How well do first-principles methods describe C6H6AgNO3S (P21/c)?

Volume. In the lab it is 10.59 Å³/atom (293 K, diffraction) and 10.67 Å³/atom (293 K, diffraction). Calculations give 10.23 Å³/atom with r²SCAN+rVV10.